Computed values

formula	symmetry	system	functional	remark	result	lab value
BaLiSb	P-6m2	on the lattice of LiBaAs	HSE06@PBE	-	calculated Eg 0.97 eV	-
ZrS2	R-3m	+1% biaxial strain in the (0001) plane	r2SCAN+D3(BJ)	-	volume per atom 23.3 Å³/atom	-
Ir4Al3Sc	Im-3m	-	PET-OMAD-S (machine-learned potential)	-	vt (polycrystal) 2.943 km s⁻¹; Debye temperature (elastic) 404.5 K	-
VMo	P4/nmm	2 + 2 superlattice	DFT-PBEsol	-	calculated Eg 0.00 eV	-
tetradymite (Bi2Te2S)	-	+2.4% shear strain between [11-20] and [0001]	DFT-HSE06	-	calculated lowest direct band-gap energy E_dir 0.736 eV	unstrained Bi2Te2S (R-3m): band gap 0.22 eV (polycrystal, from the Seebeck coefficient against temperature)
AgBa2RbBr6	R3	-	DFT-r2SCAN	-	volumetric mass density 3.942 g/cm³; average nearest-neighbour interatomic distance 3.036 angstrom; unit-cell edge length a 8.059 angstrom; c 21.29 angstrom; Rb-site bond length averaged over the 6 nearest neighbours 3.398 angstrom	-
Bi2O2Te	Fmmm	-	PET-OMAD-S (machine-learned potential)	-	Hill-averaged shear modulus GH 35.73 GPa; Young's modulus E in the Hill approximation 93.03 GPa; elastic stiffness coefficient c11 151.4 GPa; elastic stiffness coefficient c12 73.04 GPa; elastic stiffness coefficient c13 44.27 GPa; elastic stiffness coefficient c33 102.7 GPa	-
Cs3SO4H	P-43m	-	PBEsol+D3	-	lowest zone-center optical phonon frequency (negative if imaginary) -37.33 cm⁻¹	-
Zn3AsI3	Pm	-	DFT-r2SCAN	-	electron effective mass m* 0.17 m_e	-
LiC2Se2	C2/m	-	DFT-HSE06	-	lowest zone-center optical phonon frequency (negative if imaginary) 28.44 cm⁻¹	-
ZrTiPt2Si2	P-4m2	-0.8% biaxial strain in the (100) plane	PBEsol+DMFT	-	maximum PM-phase persistent d-shell moment 0.000 μB; largest instantaneous d-electron local moment 1.566 μB	-
InLiTe2	P-3m1	+0.75% uniaxial strain along [11-20]	DFT-r2SCAN	-	lowest zone-center optical phonon frequency (negative if imaginary) 81.97 cm⁻¹	-
AlPbO3	P-31m	-	MS-PBEl	-	heat of formation -1.81 eV per atom	-
ordered AuAlS1.5Se0.5	C2	on the lattice of Ag2Al2S3Se	DFT-PBEsol	without LO-TO splitting	highest-frequency Γ mode without LO–TO splitting 410 cm⁻¹	-
HgZnCuBS4	I-4	-	DFT (LDA)	-	directionally averaged hole effective mass (harmonic mean) 0.607 m_e; largest normal-mode wavenumber at the simulation cell's Brillouin-zone center 662.0 cm⁻¹	-
antiperovskite InEr3C	Pm-3m	-	MACE-MPA-0 (machine-learned potential)	not the ground state	volume per atom 22.8 Å³/atom	-